{"compound": "As2Se3", "space_group": "C2/m", "method": "PBE+D3(BJ)", "cell volume per atom [Å^3/atom]": 23, "measured": "volume 23.13 Å³/atom (diffraction)"}
{"compound": "wurtzite ZnTe", "system": "(11-20) face, 8.6 Å thick layer", "method": "DFT-PBEsol", "VBM depth below vacuum [eV]": 5.4, "measured": "ZnTe (cubic): ionisation energy 5.76 eV (298 K, photoelectric threshold)"}
{"compound": "rock-salt PbTe", "space_group": "Fm-3m", "system": "(001) face, 12.9 Å thick layer", "method": "DFT-HSE06", "electron affinity (EA) [eV]": 3.4, "measured": "PbTe (Fm-3m): electron affinity 4.6 eV (photoemission)"}
{"compound": "PtNi2Al3", "space_group": "Cmmm", "system": "(100) surface, 8.3 Å film", "method": "DFT-PBEsol", "work function φ [eV]": 4.8}
{"compound": "CdZnSe2", "space_group": "R3m", "system": "In(Zn) defect, substituted fraction x = 1/7", "method": "PBE+D3", "theoretical widest band gap in the vicinity of the Fermi level [eV]": 0.401, "theoretical energy of the lowest unoccupied state relative to the highest occupied state [eV]": 0.000, "measured": "undoped CdZnSe2 (alloy, F-43m): band gap 2.1 eV (experimental value quoted from Adachi's 2009 compilation)"}
{"compound": "Ba2HfZrO6", "space_group": "P4/mmm", "system": "Na substituting for Ba, 1 in 6", "method": "DFT-PBEsol", "theoretical widest band gap in the vicinity of the Fermi level [eV]": 3.429, "theoretical energy of the lowest unoccupied state relative to the highest occupied state [eV]": 0.000}
{"compound": "Pt", "system": "(001) film, about 10 Å thick, with Rh for the outermost Pt", "method": "DFT-r2SCAN", "work function φ [eV]": 5.1}
{"compound": "TiTa2Nb2N5", "space_group": "C2/m", "system": "(100) face, 10.4 Å thick layer", "method": "DFT-PBE", "average DOS within approximately ±0.2 eV of the Fermi level [states/eV per atom]": 0.427}
{"compound": "InPS4", "space_group": "I-4", "system": "Si(P) defect, substituted fraction x = 1/5", "method": "DFT (LDA)", "cell length a [Å]": 5.457, "unit-cell edge length c [Å]": 9.088, "doped-site bond distance d_avg, averaged over the 4 nearest neighbours [Å]": 2.113, "change in cell volume per atom [%]": -0.154}
{"compound": "CdCrSe2", "space_group": "R3m", "system": "(11-20) face, 6.2 Å thick layer", "method": "DFT-PBEsol", "work function φ [eV]": 4.5}
{"compound": "TaVZr2C2N2", "space_group": "Pm", "method": "SevenNet-l3i5 (machine-learned potential)", "formation energy referenced to the P3m1 phases of TaZrCN and VZrCN [meV per atom]": -0.163}
{"compound": "CdZnS2", "space_group": "P3m1", "system": "Bi(S) defect (next to 3 Cd and 1 Zn), substituted fraction x = 1/18", "method": "DFT-PBEsol", "cell length a [Å]": 3.944, "unit-cell edge length c [Å]": 6.648, "doped-site bond distance d_avg, averaged over the 4 nearest neighbours [Å]": 2.713, "change in cell volume per atom [%]": 2.117}